| Formula | Symmetry | Case | Theory | Remark | Result | measured |
|---|---|---|---|---|---|---|
| Ni7Li3 | C2/m | - | MACE-MPA-0 (machine-learned potential) | - | lowest optical phonon at the zone centre (negative if imaginary) 86.61 cm⁻¹ | - |
| Ta2Ni | I4/mmm | using the Ta2Pt cell parameters | revTPSS | - | calculated band gap 0.00 eV | unstrained Ta2Ni (C16, I4/mcm): band gap 0 eV (a metal, no gap) |
| CrRu2Rh6 | C2/m | (001)-plane biaxial strain: -1.2% | r2SCAN | - | density of states within about 0.2 eV of the Fermi level 1.035 states/eV per atom; energy relative to the unstrained cell 7.499 meV/atom; mean in-plane stress, positive in tension -7.603 GPa | - |
| LaAgOSe | P4/nmm | - | GW (G0W0@r2SCAN) | - | calculated smallest direct gap 2.328 eV | - |
| BeCd3Se2Te2 | Pmm2 | using the BeZn3Se2Te2 cell parameters | PBEsol | - | calculated smallest direct gap 1.111 eV | - |
| CaCd2P2 | P-3m1 | - | PBE0@PBE | - | calculated smallest direct gap 2.338 eV | band gap 1.58 eV (powder, photoluminescence) |
| CaAgZnSi2 | C2 | - | SCAN+rVV10 | doubtful: it includes the strain energy of another functional's geometry | formation energy -0.33 eV per atom | - |
| Ca2Pt2Hg | Immm | - | r2SCAN | - | formation energy -0.88 eV per atom | - |
| monoclinic WO3 | P21/c | sheared by +1.5% between the [010] and [001] axes | r2SCAN | - | calculated band gap 2.12 eV | unstrained WO3 (P21/c): band gap 2.7 eV (indirect) |
| Sc2GeO4 | Fd-3m | - | PBEsol | doubtful: the cell is unstable against strain in DFT | longitudinal speed of sound in a polycrystal 6.232 km/s; transverse speed of sound in a polycrystal 1.911 km/s; elastic Debye temperature 276.0 K | - |
| Co2Ag2Cu | I4mm | - | EAM (force field) | - | shear modulus (Hill average) 39.31 GPa; Young's modulus (Hill average) 106.9 GPa; elastic constant C11 186.6 GPa; elastic constant C12 78.70 GPa; elastic constant C13 118.5 GPa; elastic constant C33 139.2 GPa | - |
| C4H11NO2 | P21/c | - | DD-r2SCANH | - | calculated band gap 9.18 eV | - |
| In3GaAs2Sb2 | Pmm2 | - | PBEsol | - | bulk modulus 51 GPa | - |
| Au3Te6BrCl2 | P1 | - | TASK | doubtful: so small a gap may close between the k-points | calculated band gap 0.05 eV | - |
| TiPt2S2Se4 | Cm | - | r2SCAN+rVV10 | doubtful: it includes the strain energy of another functional's geometry | formation energy -0.75 eV per atom | - |
| Hf4B2GeZn | P-6m2 | - | PET-MAD-S 1.6 (machine-learned potential) | - | elastic constant C44 59.31 GPa; Poisson's ratio (Hill average) 0.281; longitudinal speed of sound in a polycrystal 4.155 km/s; transverse speed of sound in a polycrystal 2.295 km/s; elastic Debye temperature 295.5 K | - |
| SnSi2O6 | C222 | - | r2SCAN | - | mean electron effective mass 0.62 electron masses | - |
| Mo2VTe4 | P-1 | using the Ti2VTe4 cell parameters | r2SCAN | doubtful: the cells may be in different spin or electronic states, so their differences needn't come from the stated change | net magnetic moment 0.28 μB per atom | - |
| TaNbAsBi | Cm | - | r2SCAN | - | density of states within about 0.2 eV of the Fermi level 0.233 states/eV per atom | - |
| CsBaTeF | P4/nmm | - | r2SCAN | - | mean electron effective mass 0.78 electron masses | - |
| SrMnAl3 | Pm-3m | - | SevenNet-l3i5 (machine-learned potential) | - | bulk modulus 75 GPa | - |
| Bi3SbS2Te4 | R3m | (0001)-plane biaxial strain: -2.4% | r2SCAN+D3(BJ) | - | calculated band gap 0.96 eV | - |
| ZnO | P63mc | - | PBEsol | - | volume 11.8 Å³ per atom | - |
| BaP2O4H4 | Ccce | +0.5% uniaxial strain along [001] | GW (G0W0@PBEsol) | - | calculated band gap 7.47 eV | - |
| In2W3O12 | Pbcn | +3% biaxial strain in the (001) plane | DD-RSH-CAM | - | calculated smallest direct gap 8.445 eV | - |
| BeGa2SiN4 | I-42m | - | r2SCAN | - | calculated band gap 3.95 eV | - |
| CsInCl3 | R-3 | - | PBEsol | - | formation energy -1.52 eV per atom | - |
| NdSb2O4Cl | P4/mmm | - | BEEF-vdW | - | volume 16.9 Å³ per atom | - |
| Ti2Al2WRu3 | P4mm | - | r2SCAN | - | elastic constant C33 272.9 GPa; elastic constant C44 92.84 GPa; Poisson's ratio (Hill average) 0.324; longitudinal speed of sound in a polycrystal 5.969 km/s; transverse speed of sound in a polycrystal 3.044 km/s; elastic Debye temperature 418.1 K | - |
| cubic perovskite BaBiO3 | - | under 2 GPa | HSE06 | - | volume 16.3 Å³ per atom | BaBiO3 (C2/m) at ambient pressure: volume 16.35 Å³/atom (diffraction) |
| CoAg | R-3m | at 8 GPa | HSE06 | - | calculated band gap 0.00 eV | - |
| Ta2MoO8 | Cmmm | - | r2SCAN | - | volume 13.8 Å³ per atom | - |